DFT results

hexagonal BiCu$_2$Sn (P$\bar{6}$m2); GGA-PBEsol; theoretical E$_g$ 0.0 eV
orthorhombic CdN$_2$RbY (P222), biaxially strained by +1.2% in the (100) plane; PET-OMAD-S (machine-learned potential); mean atomic volume 25 Å³ per atom
rhombohedral ordered AlP$_{0.6}$As$_{0.4}$ (R3m); PET-MAD-S 1.6 (machine-learned potential); minimum optical phonon frequency ω$_{min}$ at the Γ point (imaginary modes negative) 61.62 cm^-1
Mg2Hg3Te5 (Imm2); PW91; electron effective mass 0.05 m_e
rocksalt aluminium nitride; GGA-PBEsol; mean atomic volume 8 Å³ per atom; vs experimental value: AlN (P63mc): volume 10.43 Å³/atom (diffraction)
TiN (P63/mmc); r²SCAN; mean atomic volume 10 Å³ per atom; vs experimental value: TiN (Fm-3m): volume 9.49 Å³/atom (diffraction)
trigonal Cu$_3$OS$_5$Zn$_3$ (P3m1); LDA; minimum optical phonon frequency ω$_{min}$ at the Γ point (imaginary modes negative) -75.70 cm^-1
alpha-gallia (R$\bar{3}$c), biaxially strained by -1.5% in the (0001) plane; GGA-PBEsol; hole effective mass (harmonic mean over directions) 1.268 m_e; strain energy per atom 7.149 meV/atom; ⟨σ$_∥$⟩ (tension positive) -7.228 GPa
orthorhombic AlB$_4$Hf (Pmmm); PET-OMat-S (machine-learned potential); E$_f$ -0.4 eV/atom
K4ClBr3 (Cmmm), on the lattice of Tl4ClBr3; HSE06@PBE; theoretical lowest direct band-gap energy E$_{dir}$ 5.076 eV
rhombohedral ordered Mg$_{0.6}$Zn$_{0.4}$O (R$\bar{3}$m); rigid-ion Morse (force field); Voigt–Reuss–Hill shear modulus 105.4 GPa; Young's modulus E in the Hill approximation 263.8 GPa; C$_{11}$ 320.4 GPa; C$_{12}$ 107.7 GPa; C$_{13}$ 101.9 GPa; C$_{33}$ 326.5 GPa
trigonal Li$_2$MnO$_2$ (P$\bar{3}$m1), uniaxial strain ε = +0.5% along [0001]; GGA-PBEsol; magnetic moment 1.0 μB/atom
NbW2MoTe8 (P-6m2); r2SCAN+rVV10; mean atomic volume 26 Å³ per atom
monoclinic PtS$_4$Sn (P2/m), at a pressure of 2 GPa; PBE+D3(BJ) (remark: without LO-TO splitting); highest Γ-point phonon frequency 340 cm^-1
L12 Al$_3$Lu; r²SCAN; mean atomic volume 18 Å³ per atom
vacancy-ordered double perovskite cesium hexachlorostannate(IV) (Fm$\bar{3}$m), (001)-plane biaxial strain: +2.4%, cell clamped out of plane; r²SCAN; strain energy per atom 2.768 meV/atom; ⟨σ$_∥$⟩ (tension positive) 0.540 GPa
Ge$_2$S$_5$SbSc, sheet, +2% uniaxial strain along the shortest lattice vector; r²SCAN (remark: doubtful); E$_{vac}$ − E$_{CBM}$ 5.7 eV
33R-carborundum, uniaxial strain ε = -1.6% along [0001]; GGA-PBEsol; unit-cell edge length a 3.084 Å; lattice constant c 81.76 Å; D$_{calc}$ 3.263 g cm⁻³; nearest-neighbor distance averaged over all atoms 1.870 Å; smallest first-neighbour distance of carbon 1.868 Å; longest C–X distance (X = first-shell neighbor) 1.883 Å; vs experimental value: unstrained SiC (33R, R3m): a = 3.073, c = 82.96 Å; unstrained SiC (6H, P63mc): density 3210 kg/m³, or 3.21 g/cm³ (300 K)
ZrW3O8 (P1); MS2; DOS near E$_F$ (about ±0.4 eV) 0.397 states/eV per atom
monoclinic ordered In$_{0.625}$Ga$_{0.125}$Al$_{0.25}$N (Cm); LAK; hole effective mass (harmonic mean over directions) 0.460 m_e
Sr (Im-3m); PET-OMAD-S (machine-learned potential); bulk modulus 12 GPa; vs experimental value: Sr (Fm-3m): bulk modulus 11.6 GPa (298 K, isothermal)
orthorhombic ordered Si$_{0.75}$Ge$_{0.25}$O$_2$ (Immm); GGA-PBE; mean atomic volume 8 Å³ per atom
MnPt4 (I4/mmm); LDA; DOS near E$_F$ (about ±0.2 eV) 1.310 states/eV per atom; spin polarisation of the electronic states near the Fermi level 25.87 %; maximum local spin moment 3.453 Bohr magnetons
tetragonal CHfNZr (P4/mmm); GGA-PBEsol; DOS near E$_F$ (about ±0.2 eV) 0.233 states/eV per atom; Fermi velocity averaged over the Fermi surface 8.554 10⁵ m/s; Voigt–Reuss–Hill shear modulus 195.0 GPa; Young's modulus E in the Hill approximation 469.5 GPa; C$_{11}$ 513.1 GPa; C$_{12}$ 168.5 GPa
Ca2Au3Sb3O8 (R32), on the lattice of Sr2Au3Sb3O8; GGA-PBE; DOS near E$_F$ (about ±0.4 eV) 0.374 states/eV per atom
cubic CaSeO$_4$ (calcium selenate) (F$\bar{4}$3m); GGA-PBE; mean atomic volume 18 Å³ per atom
cubic Au$_2$CaCd (Fm$\bar{3}$m); GGA-PBEsol; D$_{calc}$ 11.16 g cm⁻³; nearest-neighbor distance averaged over all atoms 2.978 Å; unit-cell edge length a 6.877 Å; average of the 8 shortest interatomic distances from the Au site 2.978 Å
tetragonal Bi$_8$Ni$_3$Tb$_4$ (P$\bar{4}$m2); GGA-PBE; mean atomic volume 26 Å³ per atom
monoclinic ordered CoGe$_{0.5}$Si$_{0.5}$ (P2$_1$), uniaxial strain ε = +1% along [010]; GGA-PBE; mean atomic volume 12 Å³ per atom
HfMoCN (P3m1); revPBE; theoretical E$_g$ 0.0 eV
trigonal Hf$_2$S$_6$Zr (P$\bar{3}$m1), shear strain of +1.5% between the [11$\bar{2}$0] and [1$\bar{1}$00] directions; optB88-vdW (remark: doubtful); electron effective mass 0.61 m_e
Nb2VN3 (P-3m1), at 1.5 GPa; GGA-PBEsol; ΔV/V -0.449 %